Calculated properties

| Formula | Space group | System | measured | Functional | Result |
|---|---|---|---|---|---|
| InGa2BP4 | Pm | - | - | WC | calculated minimum direct band gap 0.549 eV |
| Zn2SiO4 | Cmmm, no. 65 | - | Zn2SiO4 (willemite, R-3): band gap 5.4 eV | HSE06 hybrid DFT | calculated minimum direct band gap 3.838 eV |
| Pt2SSe | P-4m2, no. 115 | -2% strain applied along the [110] axis | - | HSE06 hybrid DFT | calculated minimum direct band gap 1.459 eV; strain-induced change in total energy 1.019 meV per atom; applied uniaxial stress (σ > 0 for tension) -0.788 GPa |
| rock salt MgSe | - | at a pressure of 4.5 GPa | MgSe (zinc blende, F-43m) at ambient pressure: band gap 4.05 eV (300 K) | DFT (PBEsol) | calculated minimum direct band gap 2.937 eV |
| AsNO | Cc, no. 9 | keeping the PNO lattice | - | HSE06 hybrid DFT | calculated minimum direct band gap 5.340 eV |
| Cs2Li4Br5Cl | I-42m | at 0.5 GPa | - | TASK | calculated minimum direct band gap 7.352 eV |
| Ga2S3 | R-3c, no. 167 | - | Ga2S3 (Cc): band gap 3.2 eV | r2SCAN0 | calculated minimum direct band gap 2.752 eV |
| RbCaH2F | P4/mmm, no. 123 | +1.6% strain applied along the [100] axis | - | DSH | calculated minimum direct band gap 6.177 eV |
| CaSn2S3 | P-3m1, no. 164 | - | - | HSE06 hybrid DFT | calculated minimum direct band gap 0.904 eV |
| B-Ta2O5 | - | at a pressure of 9 GPa | Ta2O5 (Amm2) at ambient pressure: band gap 4.0 eV (powder, diffuse reflectance) | DFT (PBEsol) | calculated minimum direct band gap 3.501 eV |
| Mg3ZnO4 | Cmmm | - | - | B3LYP | calculated minimum direct band gap 5.771 eV |
| 1T-PtS2 | P-3m1, no. 164 | - | - | HISS | calculated minimum direct band gap 2.134 eV |